{"compound": "Br2F4KRb", "space_group": "P4/mmm, no. 123", "method": "DFT (r2SCAN)", "calculated least direct gap [eV]": 2.41}
{"compound": "H9N3O4S2", "space_group": "P1, no. 1", "method": "r2SCAN+D4", "net moment [μB per atom]": 0.00}
{"compound": "La3Sn", "space_group": "Pm-3m, no. 221", "method": "DFT-PBE", "density [g/cm³]": 6.92, "energy above competing phases [meV/atom]": -16, "cohesive energy [eV/atom]": 4.45, "states at Fermi level [per eV per atom]": 1.46}
{"compound": "BiPtSb", "space_group": "P213, no. 198", "method": "DFT (r2SCAN)", "shear modulus [GPa]": 49, "Young's modulus [GPa]": 126}
{"compound": "BeSe2Zn", "space_group": "P-4m2, no. 115", "method": "r2SCANh", "calculated band gap [eV]": 3.61}
{"compound": "BrSSb", "space_group": "Pnma, no. 62", "method": "optB86b-vdW", "volume [Å³ per atom]": 26.6, "lab value": "volume 26.18 Å³/atom (diffraction)"}
{"compound": "Lu2ThS4", "space_group": "P2/m", "method": "DFT (r2SCAN)", "density [g/cm³]": 7.10, "cohesive energy [eV/atom]": 5.99, "states at Fermi level [per eV per atom]": 0.357}
{"compound": "CuS4SnV", "space_group": "Imma, no. 74", "method": "DFT (r2SCAN)", "largest atomic moment [μB]": 1.72, "magnetisation [T]": 0.00, "size of the spin polarisation at Fermi level [%]": 0.0, "lead of parallel spins over the best other order [meV per magnetic atom]": -37}
{"compound": "Ba3Cu3LaO8", "space_group": "I4mm, no. 107", "method": "DFT (r2SCAN)", "largest atomic moment [μB]": 0.71, "magnetisation [T]": 0.00, "size of the spin polarisation at Fermi level [%]": 0.0, "lead of parallel spins over the best other order [meV per magnetic atom]": -94}
{"compound": "ILu3O4", "space_group": "P4/mmm, no. 123", "method": "DFT (r2SCAN)", "energy of formation [eV per atom]": -3.34}
{"compound": "Co2Li3O5", "space_group": "C2, no. 5", "method": "r2SCAN+U", "density [g/cm³]": 4.59, "energy above competing phases [meV/atom]": 34}
{"compound": "BaCoO2", "space_group": "P3121, no. 152", "method": "r2SCAN+U fit to orders", "magnon bandwidth by the fit to orders [meV]": 48, "Curie-Weiss temperature by the fit to orders [K]": -302, "magnon speed by the fit to orders [km/s]": 16.3}
{"compound": "B3FO4", "space_group": "Cmc21, no. 36", "method": "evGW0", "calculated band gap [eV]": 11.75}
{"compound": "Cr2IrN", "space_group": "P-6m2, no. 187", "method": "DFT (r2SCAN)", "density [g/cm³]": 11.51, "cohesive energy [eV/atom]": 5.19, "states at Fermi level [per eV per atom]": 0.71}
{"compound": "CsF7Fe2", "space_group": "Cmmm, no. 65", "method": "r2SCAN+U", "calculated least direct gap [eV]": 3.85}
{"compound": "AlSnF6", "space_group": "R-3", "method": "DFT (r2SCAN)", "density [g/cm³]": 4.14, "energy above competing phases [meV/atom]": 159, "cohesive energy [eV/atom]": 4.59}
{"compound": "NiPSe3", "space_group": "R-3, no. 148", "method": "r2SCAN+rVV10", "net moment [μB per atom]": 0.00}
{"compound": "La2MnO6V", "space_group": "R-3, no. 148", "method": "r2SCAN+U", "density [g/cm³]": 6.43, "energy above competing phases [meV/atom]": 9}
{"compound": "shandite (Ni3Pb2S2)", "method": "DFT (r2SCAN)", "shear modulus [GPa]": 27, "Young's modulus [GPa]": 73}
{"compound": "CrF6LiMn", "space_group": "P2/c, no. 13", "method": "DFT-PBE", "calculated band gap [eV]": 1.45}
{"compound": "HfLi2Se4Tl2", "space_group": "P42/nnm, no. 134", "method": "r2SCAN+rVV10", "volume [Å³ per atom]": 27.1}
{"compound": "AuLi2RbSi4", "space_group": "Pmmn, no. 59", "method": "r2SCAN+rVV10", "calculated least direct gap [eV]": 0.34}
{"compound": "mäkinenite (NiSe)", "method": "PBEsol+DMFT at 600 K with a fixed double counting, paramagnetic", "paramagnet's gap by DMFT [eV]": 0.0, "mass enhancement by DMFT": 1.4, "electronic heat capacity coefficient γ by DMFT, per formula unit [mJ/(mol K²)]": 3.6, "largest instantaneous local moment along one axis by DMFT [μB]": 1.05, "paramagnet's largest lasting local moment along one axis by DMFT [μB]": 0.1}
{"compound": "NiS4TiZr", "space_group": "Cm, no. 8", "method": "r2SCAN+rVV10", "density [g/cm³]": 4.25, "energy above competing phases [meV/atom]": 12, "cohesive energy [eV/atom]": 5.48}
{"compound": "Mn16O31", "space_group": "Amm2", "method": "r2SCAN+U", "volume [Å³ per atom]": 9.6}
{"compound": "Se3Y2", "space_group": "Fddd, no. 70", "method": "hybrid DFT (HSE06)", "calculated least direct gap [eV]": 2.19}
{"compound": "BaPbF4", "space_group": "I41/amd", "method": "hybrid DFT (HSE06)", "calculated least direct gap [eV]": 6.25}
{"compound": "Heusler AlPd2Ti", "method": "DFT (r2SCAN)", "energy of formation [eV per atom]": -0.78}
{"compound": "IrNi2W", "space_group": "I-4m2, no. 119", "method": "DFT-PBE", "net moment [μB per atom]": 0.00}
{"compound": "S2TiV", "space_group": "P-3m1, no. 164", "method": "DFT (r2SCAN)", "density [g/cm³]": 4.36, "cohesive energy [eV/atom]": 5.22}
{"compound": "AlCo4Fe3", "space_group": "I41/amd, no. 141", "method": "DFT (r2SCAN)", "net moment [μB per atom]": 1.87}
{"compound": "O6Os2Ra", "space_group": "Amm2, no. 38", "method": "DFT (r2SCAN)", "largest atomic moment [μB]": 0.95, "magnetisation [T]": 0.00, "lead of parallel spins over the best other order [meV per magnetic atom]": -132}